Computed values

1. AlIn3P4 in Cm, uniaxial strain ε = -1.6% along [001]: HSE06@PBE calculated band gap 1.81 eV; vs measured: AlIn3P4 (alloy, P63mc): band gap = 2.05 eV (nanostructure, 300 K, cathodoluminescence)